First-principles data

When a sheet of 2H-tungsten ditelluride (2-layer stack) is calculated with HSE06@PBE, the calculated direct band gap is 1.588 eV.
When the PbSnSeTe (11$\bar{2}$0) surface in R3m, No. 160 (thickness t = 4.4 Å) is calculated with HSE06@PBE, the calculated direct band gap is 1.610 eV.
When the Ge$_5$SSe$_2$Te$_2$ (11$\bar{2}$0) surface in R3m, No. 160 (thickness t = 6.0 Å) is calculated with DFT-PBEsol (remark: doubtful), the calculated direct band gap is 0.648 eV.
When the ordered InP$_{0.5}$As$_{0.5}$ (11$\bar{2}$0) surface in R3m, No. 160 (thickness t = 6.4 Å) is calculated with DFT-HSE06, the calculated direct band gap is 1.498 eV.
When the Si$_4$CGe$_3$ (010) surface in Cm, No. 8 (thickness t = 3.7 Å) is calculated with r2SCAN+D3(BJ)-ATM, the calculated direct band gap is 1.054 eV.
When a (001) film of KI (about 11 Å thick) is calculated with HSE06@PBE, the calculated direct band gap is 4.808 eV.
We ran HSE06@PBE on a sheet of hexagonal CdH$_2$O$_2$ (4-layer stack) and found that its calculated direct band gap is 3.510 eV.
When the thortveitite-type scandium disilicate (110) surface (thickness t = 5.1 Å) is calculated with WC, the calculated direct band gap is 3.709 eV.
When the rock-salt cesium chloride (001) surface in Fm$\bar{3}$m, No. 225 (thickness t = 10.3 Å) is calculated with DFT-PBEsol, the calculated direct band gap is 4.760 eV. Experimentally, bulk CsCl (CsCl type, Pm-3m) has a band gap of 8.3 eV (mostly low-temperature values).
When a sheet of Bi$_2$SeTe$_2$ in R3m, No. 160 (2-layer stack) is calculated with DFT-HSE06, the calculated direct band gap is 0.919 eV. Experiment gives bulk Bi2SeTe2 (kawazulite, rhombohedral tetradymite-type, R-3m) a band gap of 0.3 eV (single crystal, 295 K, infrared reflectance with Kramers-Kronig analysis).
We ran DFT-HSE06 on a sheet of cadmium chloride in R$\bar{3}$m, No. 166 (4-layer stack) and found that its calculated direct band gap is 4.835 eV. As measured, bulk CdCl2 (R-3m) has a band gap of 6.4 eV (single crystal, near-normal-incidence reflectance).
When HfTiO4 in I41md is calculated with PBEsol+U, the calculated direct band gap is 2.710 eV.